First-principles data

Formula & Symmetry & Theory & Result & lab value \\
\hline
NaMn6Ti8O24 & Pmmm & HSE06 & formation energy from the elements -2.68 eV/atom & - \\
TiO$_2$ (110) surface & C2/m & G0W0 from r2SCAN, with the vacuum from r2SCAN & G₀W₀ ionisation potential (IP) 8.38 eV; G0W0 electron affinity 4.17 eV & TiO2 (P42/mnm): ionisation energy 8.2 eV ((110) face); TiO2 (phase not stated): electron affinity 4.8 eV (single crystal, (110) face, derived from measured work function minus bulk Fermi level depth, UPS and conductivity) \\